Measurements on RbLuO2 (R-3m) find a volume of 15.98 Å³/atom (diffraction). Calculations on RbLuO₂ [P6₃/mmc, no. 194] with r2SCAN yield an average volume per atom of 16 Å³ per atom. Calculations on SrAg2SeTe [P3m1] with r2SCAN yield an average volume per atom of 27 Å³ per atom. Calculations on L21 ScCu₂Al with r2SCAN yield an average volume per atom of 15 Å³ per atom. Calculations on InLaSe₃ [P2₁/m, no. 11] with MACE-MPA-0 (machine-learned potential) yield an average volume per atom of 31 Å³ per atom. Calculations on Y₄N₂STeSe [Cm, no. 8] with WC yield an average volume per atom of 22 Å³ per atom. With r2SCAN, we obtain for Sn₃Te [P4/mmm, no. 123] an average volume per atom of 30 Å³ per atom. Calculations on Hf₃TaFe₄ [P4/mmm, no. 123] with r2SCAN yield an average volume per atom of 15 Å³ per atom. Calculations on Ca4CdHg3Ge4 [I-42m] with PBEsol yield an average volume per atom of 23 Å³ per atom. With SevenNet-l3i5 (machine-learned potential), we obtain for A15 Cr₃Ge an average volume per atom of 12 Å³ per atom. Calculations on Ca₂AgGaSe₄ [I-42m, no. 121] with r2SCAN yield an average volume per atom of 30 Å³ per atom. Calculations on Zr₄Ag₄Si₅Ge₃ [I-42m, no. 121] with PET-OMAD-S (machine-learned potential) yield an average volume per atom of 17 Å³ per atom. Calculations on CaCu₃Si₄O₁₂ [Im-3, no. 204] with MACE-MPA-0 (machine-learned potential) yield an average volume per atom of 9 Å³ per atom. With PBEsol, we obtain for V₅Cr₄Ni [P4/mmm, no. 123] an average volume per atom of 12 Å³ per atom. Calculations on LaScHfPt₂ [F222, no. 22] with vdW-DF-cx yield an average volume per atom of 22 Å³ per atom. Calculations on Zn₁₂SiGe₅O₂₄ [P1, no. 1] with r2SCAN yield an average volume per atom of 13 Å³ per atom. Calculations on BaMgCuAs₂ [I-4m2, no. 119] with r2SCAN yield an average volume per atom of 23 Å³ per atom. Calculations on Mg₂GeSiO₆ [Cc, no. 9] with PBEsol yield an average volume per atom of 11 Å³ per atom. With PET-OMat-S (machine-learned potential), we obtain for Zr₄Si₄Te₂SeS [I4mm, no. 107] an average volume per atom of 20 Å³ per atom. With HISS, we obtain for FeCu₃Sb₄Te₄ [Pm, no. 6] (remark: not the ground state) an average volume per atom of 29 Å³ per atom. Calculations on Nb₄B₂SnS [Amm2, no. 38] with SevenNet-l3i5 (machine-learned potential) yield an average volume per atom of 15 Å³ per atom. With PBEsol, we obtain for TaTi₃Co₁₂ [Immm, no. 71] an average volume per atom of 11 Å³ per atom. Calculations on ZrScPd₁₆ [C2/m, no. 12] with PBEsol yield an average volume per atom of 15 Å³ per atom. With HSE06, we obtain for Cs₂ZnSnTe₄ [I-42m, no. 121] an average volume per atom of 40 Å³ per atom. Calculations on HfNbCSn [P6₃mc, no. 186] with r2SCAN yield an average volume per atom of 16 Å³ per atom. With PET-OMAD-S (machine-learned potential), we obtain for In₅GaNP₄As [R3, no. 146] an average volume per atom of 23 Å³ per atom. Calculations on RhPd₅ [P4/mmm, no. 123] with SevenNet-0 (machine-learned potential) yield an average volume per atom of 15 Å³ per atom. Calculations on Pd2Cu2In [C2/m] with PBEsol yield an average volume per atom of 14 Å³ per atom. Calculations on ZrCo₂P₂ [Fmmm, no. 69] with SevenNet-0 (machine-learned potential) yield an average volume per atom of 13 Å³ per atom. With r2SCAN, we obtain for Mg2Ge [P-62m] an average volume per atom of 20 Å³ per atom. With PBEsol, we obtain for AuCuGe4P4 [P2/c] an average volume per atom of 18 Å³ per atom. Calculations on Ba₆O₅F [C2/m, no. 12] with SevenNet-0 (machine-learned potential) yield an average volume per atom of 23 Å³ per atom. Experimentally, Fe3Pt (Pm-3m) has a volume of 14.49 Å³/atom (diffraction). Calculations on Fe3Pt [P63/mmc] with r2SCAN yield an average volume per atom of 13 Å³ per atom.